DFT results

LiBO2 (I-42d) / G₀W₀@r2SCAN / smallest vertical quasi-particle gap at the G₀W₀ level with an r²SCAN reference 10.92 eV / difference between the direct and fundamental band gaps (G0W0 from r2SCAN) 0.09 eV [lab value: LiBO2 (P21/c): optical gap = 7.56 eV (vacuum-UV transmission cutoff)]
BaGeAs$_{2}$(110) surface (I-42d) / r²SCAN / E$_{surf}$ 0.43 J m⁻²
Cu5NbO4 (P1) / r²SCAN / volumetric mass density 6.43 g/cc / formation energy with respect to competing phases 56 meV atom⁻¹ / E$_{coh}$ 4.91 eV/atom / D(E$_{F}$) 0.15 per eV per atom
Ba(VO)$_{2}$F$_{8}$·H$_{2}$O (Fdd2) / HSE / E$_{f}$ -2.74 eV/atom
Pb3CdZn2O6(OH)6 (P21/c) / DD-RSH-CAM with spin-orbit coupling / theoretical band-gap energy 2.65 eV
Gd2IrO5 (P4/ncc) / r2SCAN+rVV10 / volumetric mass density 9.57 g/cc / formation energy with respect to competing phases 37 meV atom⁻¹ / E$_{coh}$ 6.52 eV/atom / D(E$_{F}$) 0.23 per eV per atom
Rh$_{2}$BaSi$_{2}$ (I4/mmm), compare: structure / LDA against the same structure relaxed again / ΔE (LDA) relative to the lower-lying structure reported for this attempt 12 meV atom⁻¹
V$_{8}$Al$_{2}$LuNaCs$_{2}$Si$_{14}$O$_{46}$ (P1) / r2SCAN+U+rVV10 / volumetric mass density 2.64 g/cc / formation energy with respect to competing phases 73 meV atom⁻¹
SbS2 (C2/m), no spin / r2SCAN+rVV10 / E$_{f}$ -0.23 eV/atom
V$_{3}$(PO$_{4}$)$_{2}$ (vanadium(II) phosphate) (Cmce) / r2SCAN+U / volumetric mass density 4.25 g/cc / formation energy with respect to competing phases 19 meV atom⁻¹
SnCoF$_{7}$ (P2$_{1}$/c) / r2SCAN+U+rVV10 / total magnetic moment per atom 0.00 Bohr magnetons per atom
NbFeGe (P-62m) / r²SCAN / volumetric mass density 8.36 g/cc / formation energy with respect to competing phases 19 meV atom⁻¹ / E$_{coh}$ 5.34 eV/atom / D(E$_{F}$) 0.52 per eV per atom
Al$_{2}$Co$_{5}$Te$_{3}$ (P-3m1) / r2SCAN+rVV10 (remark: the magnetic order is undecided) / total magnetic moment per atom 0.27 Bohr magnetons per atom
Ga$_{2}$MgSiO$_{6}$ (Aem2) / r²SCAN / mean atomic volume 10.0 Å³ per atom
γ-indium sesquiselenide / r2SCANh / mean atomic volume 29.8 Å³ per atom [lab value: volume = 28.22 Å³/atom (diffraction)]
Ga$_{2}$SiS$_{5}$ (C2/m) / r2SCAN+rVV10 / total magnetic moment per atom 0.00 Bohr magnetons per atom